With DFT-PBEsol, we obtain for a neutral Mn monovacancy (V(Mn)) in hexagonal MnYC2 (P6_3/mmc, No. 194) (32-atom cell) a density of states within about 0.4 eV of the Fermi level of 0.518 states/eV per atom, a spin polarisation near the Fermi level of 1.28 %, a net spin moment of the cell of 11.04 μB and a largest spin moment on one atom of 1.817 μB.
Calculations on Na substituting for Mg in wolframite-type MgWO4 (P2/c) (1 in 4) with vdW-DF2 yield a net spin moment of the cell of 1 μB and a largest spin moment on one atom of 0.305 μB.
With DFT-HSE06, we obtain for a neutral Zn vacancy in ZnTiN2 (I-42d) (40-atom cell) a computed widest gap near the Fermi level of 1.974 eV, a computed gap between filled and empty levels of 0.000 eV, a net spin moment of the cell of 2 μB and a largest spin moment on one atom of 0.341 μB.
With HISS, we obtain for the (11-20) surface of RbKCd2As2 (P-3m1) (11.3 Å film) (remark: doubtful: it includes the strain energy of another functional's geometry) a surface energy of 0.48 J/m2.
Calculations on orthorhombic Al2AuZr (001) (Cmcm, No. 63) (13.4 Å film) with r2SCAN+SOC yield a work function of 4.28 eV.
Calculations on layered antiperovskite Na4OI2 with DFT-PBEsol yield a volume of 24.3 Å³/atom. Experiment gives it a volume of 24.67 Å³/atom (diffraction).
Calculations on rhombohedral CoTi3S6 (11-20) (R-3, No. 148) (11.5 Å film) with DFT-HSE06 yield a density of states within about 0.2 eV of the Fermi level of 0.346 states/eV per atom.
Calculations on orthorhombic In2NaI3 (001) (Immm, No. 71) (7.2 Å film) with DFT-PBEsol yield an electron affinity of 3.61 eV.
With MACE-MPA-0 (machine-learned potential), we obtain for cubic Al4CdMnO8 (F-43m, No. 216) a volume of 10.6 Å³/atom.
Calculations on stannite Cu2CdSiTe4 (I-42m) with DD-r2SCANH yield a computed widest gap near the Fermi level of 1.227 eV and a computed gap between filled and empty levels of 1.227 eV.
With DFT-PBEsol, we obtain for monoclinic Zn2CdS3 (010) (Cc, No. 9) (5.9 Å film) an electron affinity of 3.74 eV.
Calculations on orthorhombic Cr2Se2ClI (Pmm2, No. 25) with rVV10 yield a largest spin moment on one atom of 2.919 μB.
Calculations on tetragonal BiSr4Te2Br (100) (I4/mmm, No. 139) (13.2 Å film) with DFT-PBEsol yield a surface energy of 0.34 J/m2.
Calculations on tetragonal Ni2Y2O5 (P4_2/m, No. 84) with PET-MAD-S 1.6 (machine-learned potential) yield a shear modulus (Hill average) of 69.70 GPa, a Young's modulus (Hill average) of 183.7 GPa, an elastic constant C11 of 262.1 GPa, an elastic constant C12 of 114.0 GPa, an elastic constant C13 of 94.37 GPa and an elastic constant C33 of 396.2 GPa.
Calculations on rhombohedral MoTa6 (10-11) (R-3, No. 148) (8.2 Å film) with DFT-PBEsol yield a surface energy of 3.04 J/m2.
Calculations on the (0001) surface of CaY3 (P63/mmc) (11.4 Å film) with DFT (LDA) yield a density of states within about 0.2 eV of the Fermi level of 2.515 states/eV per atom.